crystal & space group & case & method & remark & result & lab value \\
\hline
ScTiO3 & Pm-3m & at 4 GPa & PET-OMat-S (machine-learned potential) & - & volume 11.2 Å³ per atom & - \\
Zr$_2$SiGeO$_8$ & Imm2 & - & LAK & - & electron effective mass 0.57 electron masses & - \\
Cd$_6$S$_3$Se$_2$Te & Cm & uniaxial [010] strain of +0.8% & Stillinger-Weber (force field) & - & volume 27.3 Å³ per atom & - \\
Cr$_2$Ta & P6$_3$/mmc & - & r2SCAN & - & volume 13.7 Å³ per atom & volume 14.11 Å³/atom (diffraction) \\
ordered Sn$_{0.25}$Si$_{0.75}$ & Fmm2 & (010) biaxial strain, ε = -0.75% & GFN1-xTB (tight binding) & - & volume 25.3 Å³ per atom & - \\
Zn6SeS2Te3 & P31m & +1.6% biaxial strain in the (0001) plane & HSE06@PBE & - & computed band gap 1.19 eV & - \\
Al$_8$Te$_2$Se$_3$S$_3$ & Cm & (100) biaxial strain, ε = -1.5% & rev-vdW-DF2 & - & volume 24.9 Å³ per atom & - \\
spinel tritin tetranitride & - & - & PBEsol & - & bulk modulus 177 GPa & bulk modulus 158 GPa (powder, high-pressure X-ray diffraction in argon) \\
InSbSTe$_2$ & - & two-dimensional crystal, at the lattice parameters of BiSbSTe$_2$ & LDA & doubtful & electron affinity 5.47 eV & - \\
tungsten(IV) telluride & - & two-dimensional crystal & LDA & - & ionization energy 4.98 eV & - \\
CrB-type calcium monosilicide & Cmcm & under 6 GPa & PBEsol & - & longest distance from Si to its first shell of neighbours 2.382 Å; change in volume -8.457 % & - \\
SnZrSe$_4$ & - & two-dimensional crystal, at the lattice parameters of ZrSnS$_4$ & PBE & without LO-TO splitting & highest zone-center phonon 252 cm⁻¹ & - \\
VMoS$_4$ & P-6m2 & (0001) biaxial strain, ε = +0.5% & rev-vdW-DF2 & - & density of states within about 0.2 eV of the Fermi level 0.326 states/eV per atom; spin polarisation near the Fermi level -37.60 %; largest spin moment on one atom 0.693 μB & - \\
alpha-GeTe & R3m & -1.5% biaxial strain in the (11-20) plane & SevenNet-0 (machine-learned potential) & without LO-TO splitting & highest zone-center phonon 121 cm⁻¹ & unstrained GeTe (rhombohedral, R3m): highest zone-centre phonon 122 cm⁻¹ (A1 mode, Raman) \\
Sn$_3$KP$_3$ & Pnma & uniaxial [010] strain of -1.2% & PET-MAD-S 1.6 (machine-learned potential) & - & volume 29.2 Å³ per atom & - \\
elemental silicon & Ia-3 & - & PBEsol & - & lowest optical phonon at the zone centre (negative if imaginary) 149.1 cm⁻¹ & - \\
PtZrGe & F-43m & - & PBEsol & - & static dielectric constant 20.7 & - \\
Ti$_2$ZrHfSi$_4$ & Pm & - & PET-OMAD-S (machine-learned potential) & without LO-TO splitting & highest zone-center phonon 432 cm⁻¹ & - \\
CoPdSi$_2$ & P2$_1$/m & - & PBE & - & mean distance from the Co site to its 10 nearest neighbours 2.533 Å & - \\
CaMg2As2 & P-3m1 & - & PBEsol & - & bulk modulus 53 GPa & - \\
NiCrSe$_2$ & P-3m1 & - & PBE & - & magnetic moment 0.54 μB per atom & - \\
InGa3N4 & Pm & +1% uniaxial strain along [010] & LDA & - & computed band gap 0.82 eV & In0.25Ga0.75N (alloy, wurtzite, P63mc): band gap 2.71 eV (film, spectroscopic ellipsometry) \\
TaNiSi & F-43m & - & PBEsol & - & bulk modulus 203 GPa & - \\
cristobalite-type boron orthophosphate & - & - & PBEsol & - & bulk modulus 57 GPa & bulk modulus 56 GPa (powder, high-pressure X-ray diffraction) \\
ordered Si$_{0.5}$Ge$_{0.5}$ & Cm & (001) biaxial strain, ε = -1.6% & CHGNet 0.3.0 (machine-learned potential) & - & volume 21.8 Å³ per atom & - \\
Bi2Ga2AlN5 & I-4m2 & - & PET-OMAD-S (machine-learned potential) & - & volume 14.3 Å³ per atom & - \\
SnZrSr$_2$O$_6$ & I4/m & - & rigid-ion Morse (force field) & - & lowest optical phonon at the zone centre (negative if imaginary) -45.41 cm⁻¹ & - \\
AlInAsSb & P3m1 & - & PBE & - & volume 29.5 Å³ per atom & - \\
NiPdBaAs$_2$ & I-4m2 & (110) biaxial strain, ε = -1% & PBEsol & - & strain normal to the (110) plane 1.169 % & - \\
NbTaKNaO$_6$ & R3 & - & LDA & - & density 5.935 g/cm³; mean distance to the nearest neighbour 2.058 Å; lattice constant a 5.540 Å; lattice constant c 13.64 Å; mean distance from the K site to its 6 nearest neighbours 2.692 Å & - \\
YAgCs$_2$Cl$_6$ & Fm-3m & uniaxial [001] strain of +3% & PET-MAD-S 1.6 (machine-learned potential) & - & volume 31.4 Å³ per atom & - \\
eta2-CuAl & C2/m & (001) biaxial strain, ε$_∥$ = +3%, ε$_⊥$ = 0 & r2SCAN & - & density of states within about 0.2 eV of the Fermi level 0.201 states/eV per atom; energy relative to the unstrained cell 20.39 meV/atom; mean in-plane stress, positive in tension 7.628 GPa & - \\